- YAmN2 (space group R-3m): HSE06 hybrid DFT calculated band gap in one spin channel 1.92 eV
- MoPd2Au (space group R3m): r2SCAN meta-GGA real permittivity ε′ at 633 nm -4.2, imaginary part of the relative permittivity at 633 nm 21
- Y2Ir4Ga3Sn (space group P-4m2): r2SCAN meta-GGA formation enthalpy -0.74 eV per atom
- trigonal SrGeWO$_6$ (space group P312): r2SCAN meta-GGA O quadrupolar coupling constant C$_Q$ (absolute value) 2.56 MHz, highest ν$_{NQR}$(O) 0.736 MHz
- matlockite lead chloride fluoride: r²SCAN shifted to the HSE06 gap+SOC refractive index at 589 nm (E ⊥ c) 2.22, refractive index n in the crystallographic c direction at λ = 589 nm 2.09 [expt.: refractive index = 2.145 (at 589 nm, in the basal plane), refractive index = 2.006 (matlockite, single crystal, at 589.3 nm, along c, prism method)]
- MgZr2In2 (space group P4/mbm): r2SCAN meta-GGA density of states at the Fermi level 0.43 per eV per atom
- cubic Sc$_3$Al (space group Pm-3m): r2SCAN meta-GGA density of states at the Fermi level 0.79 per eV per atom
- NbPt6Cu (space group P4/mmm): r2SCAN meta-GGA K$_0$ 255 GPa
- cubic K$_2$LaAtO$_6$ (space group Fm-3m): r²SCAN shifted to the HSE06 gap n(0) 1.94, ε$_∞$ 3.77, refractive index at a wavelength of 589 nm 2.01, direct optical absorption onset E$_{onset}$ at 1 μm⁻¹ 3.32 eV, calculated E$_{onset}$ − E$_g$ 0.90 eV, direct optical absorption onset E$_{onset}$ at 10 μm⁻¹ 3.72 eV
- Cu2HfIn (space group P63/mmc): r2SCAN meta-GGA plasma frequency 3.79 eV, √⟨v_F²⟩ 5.41 ×10⁵ m/s, ρλ 19.3 ×10⁻¹⁶ Ω m², lowest free-carrier plasma energy 3.58 eV, largest principal plasma frequency 4.19 eV, ρλ along the most favorable axis 14.8 ×10⁻¹⁶ Ω m²
- tetragonal actinium oxybromide (space group P4/nmm): r2SCAN meta-GGA 6d orbital population per Ac atom (occupied states) 1.2, VBM-referenced center of mass of the occupied Ac 6d partial DOS -1.76 eV, 5f orbital population per Ac atom (occupied states) 0.4, VBM-referenced center of mass of the occupied Ac 5f partial DOS -1.19 eV, 2p orbital population per O atom (occupied states) 4.7, VBM-referenced center of mass of the occupied O 2p partial DOS -1.08 eV
- Sr2LaNbO6 (space group P21/c): r2SCAN meta-GGA E$_{hull}$ 16 meV atom⁻¹, atomisation energy per atom 6.39 eV per atom, ρ 5.55 g/cm³